crystal; symmetry; system; functional; remark; formation energy from the elements [eV/atom]; experimental value
HfN₃Ti₂; I4/mmm; -; MACE-MPA-0 (machine-learned potential); -; -1.8; -
NbO₆Pb₂Zr; P4/mmm; -; revTPSS; doubtful: it includes the strain energy of another functional's geometry; -2.2; -
CrSb₃Sm; Pbcm; -; DFT-PBE; -; -0.5; -
W3Sb7; Im-3m; -; DFT (LDA); -; 0.1; -
Se₃Sn₂Te; P3m1; -; rSCAN; doubtful: it includes the strain energy of another functional's geometry; -0.1; -
antimony tritelluride (Sb₂Te₃); R-3m; -; r2SCAN+D4; -; -0.1; formation enthalpy -56.5 kJ/mol (rhombohedral, 298 K)
In₂SSe; Pmn2₁; -; DFT-PBE; -; -0.5; -
BST 50/50 (BaSrTi₂O₆); Amm2; -; MACE-MPA-0 (machine-learned potential); -; -3.1; -
HfIn₆Zr; I4mm; -; PET-OMat-S (machine-learned potential); -; -0.2; -
CuGeMg₂O₄; Cm; -; rev-vdW-DF2; -; -1.9; -
Ge₅SiSn₂; P3m1; -; MS2; -; 0.1; -
CaH₆Hf; R-3m; -; DFT (r2SCAN); -; -0.4; -
Co₃Fe₅; Im-3m; -; DFT-PBE; -; -0.1; -
LaAlTa2O8; P2; -; MACE-MPA-0 (machine-learned potential); -; -3.2; -
PtS₆Sn₂; P-3m1; -; DFT (LDA); doubtful: it includes the strain energy of another functional's geometry; -0.5; -
S₄Se₃Zn₇; R3m; R3m-type order, 29% pairs of dissimilar atoms; DFT-PBEsol; -; -0.7; -
MgS₂; R-3m; initial space group R-3m; PBE+D3(BJ); -; -0.9; -
Fe₃Mn₂Ni₅; P2/m; -; DFT-PBE; -; 0.0; -
CaGa₂; P6₃/mmc; -; SevenNet-l3i5 (machine-learned potential); -; -0.5; formation enthalpy -116 kJ/mol (give or take 0.05, at 298 K, by liquid-gallium solution calorimetry)
CoCu; Cmmm; -; DFT (LDA); doubtful: it includes the strain energy of another functional's geometry; 0.3; -
Be₃MgO₄; I-42m; -; r2SCAN+rVV10; -; -2.9; -
AuCs₂I₆In; Pmn2₁; -; MACE-MPA-0 (machine-learned potential); -; -1.0; -
Ag₂BaS₄Sn; C2/m; -; DFT (LDA); -; -0.8; -
Ge₁₁Pb; P3m1; -; PET-OMAD-S (machine-learned potential); -; 0.1; -
LaO₆Sc₂Y; P4/mmm; -; DFT-PBEsol; -; -3.3; -
Er6Ni2Sn; Immm; -; DFT-PBE; -; -0.4; -
dolomite-type B₂MgO₆Sn; -; -; DFT (r2SCAN); doubtful: it includes the strain energy of another functional's geometry; -2.6; -
moschelite (HgI); I4/mmm; -; rev-vdW-DF2; -; -0.5; formation enthalpy -29 kcal/mol for Hg2I2, or -0.314 eV/atom (yellow form)
Cr₂F₈KRb; Pmmn; -; PBE+U; -; -3.1; -
yttrium monoaluminate (YAlO₃); I4/mcm; -; DFT-PBE; -; -3.3; YAlO3 (perovskite, Pnma): formation enthalpy -1813.4 kJ/mol (298 K)
AlInN₂Sn₄; P-6m2; -; DFT (r2SCAN); -; 0.4; -
GaGe₂SbTe₅; P3m1; -; rVV10; -; -0.1; -